Computed values

compound	symmetry	case	theory	remark	ΔEf [eV atom⁻¹]	measured
NbW₂S₂Se₄	P3m1	-	DFT-LDA	doubtful: it includes the strain energy of another functional's geometry	-0.80	-
GdNiPb₂	P4/nmm	-	DFT (PBEsol)	-	-0.35	-
Bi₂RuFeO₆	Cm	-	LAK	doubtful: it includes the strain energy of another functional's geometry	-1.33	-
Ta₂Mn₂FeAl	Cmcm	-	hybrid DFT (HSE06)	doubtful: it includes the strain energy of another functional's geometry	0.20	-
PtCu₆Pb	P-6m2	-	TPSS	doubtful: it includes the strain energy of another functional's geometry	0.05	-
Ir₃Rh₅	P4/mmm	-	SevenNet-l3i5 (machine-learned potential)	-	-0.01	-
FeNiAs	P-62m	-	TPSS	not the ground state; doubtful	-0.13	-
CaVSe₃	Pnma	-	r2SCAN+rVV10	-	-1.31	-
NbAg₄	I4/m	-	hybrid DFT (HSE06)	-	0.39	-
C₄H₁₀N₄S₂	P2₁/c	-	OFR2	doubtful: it includes the strain energy of another functional's geometry	-0.10	-
MnCo₇	P4/mmm	-	DFT (PBEsol)	-	0.06	-
GaScO3	R3m	-	LAK	-	-2.75	-
In3Se3S	R-3m	-	TM	-	-0.50	-
ordered CrTa₀.₅Nb₀.₅C₂	Imma	Imma order with 62% unlike pairs	DFT-LDA	not the ground state; doubtful: it includes the strain energy of another functional's geometry	-0.12	-
TaNb2Si6	I212121	I212121 order with 67% unlike pairs	hybrid DFT (HSE06)	doubtful: it includes the strain energy of another functional's geometry	-0.60	-
Co₃Pd	Pmmn	-	PET-OMat-S (machine-learned potential)	-	0.04	-
TaV2N3	R32	-	TM	-	-1.26	-
Na4Ga3Ge	Pmm2	-	DFT (r2SCAN)	doubtful: it relaxed to a cell whose proportions differ from the given one's by over 8%	-0.08	-
Ni₅Ag₃In₄	P3m1	-	DFT-LDA	doubtful: it includes the strain energy of another functional's geometry	0.08	-
CsCl-type IrGa	-	-	DFT (r2SCAN)	-	-0.45	formation enthalpy -86.6 kJ/mol (298 K, direct synthesis calorimetry)
MgZnCu₂N	P4/mmm	-	TM	-	0.35	-
SrZn₄Ge₃	P4/mmm	-	MACE-MPA-0 (machine-learned potential)	-	-0.22	-
Ga₄NPAs₂	I-42m	-	DFT (r2SCAN)	-	-0.33	-
ordered Rb₀.₅Li₀.₅HBrCl	C2	C2 order with 44% unlike pairs	DFT (PBEsol)	-	-1.18	-
ordered W₀.₅Mo₀.₅IrRu₂	Amm2	-	hybrid DFT (HSE06)	doubtful: it includes the strain energy of another functional's geometry	-0.28	-
CuAlSiTe4	I-4	-	rSCAN	doubtful: it includes the strain energy of another functional's geometry	-0.28	-
AgCuAlInSe₄	I-4	-	hybrid DFT (HSE06)	-	-0.67	-
LuSiO	R-3m	-	DFT (PBEsol)	-	-2.21	-
TiCo₄Ni	F-43m	-	revTPSS	doubtful: it includes the strain energy of another functional's geometry	-0.09	-
CoMn₂NbO₆	P1	-	DFT (PBEsol)	-	-1.74	-
CrW3C2N2	P3m1	-	PET-OMat-S (machine-learned potential)	-	-0.21	-
Li2HgSiSe4	Aem2	-	DFT (r2SCAN)	-	-0.84	-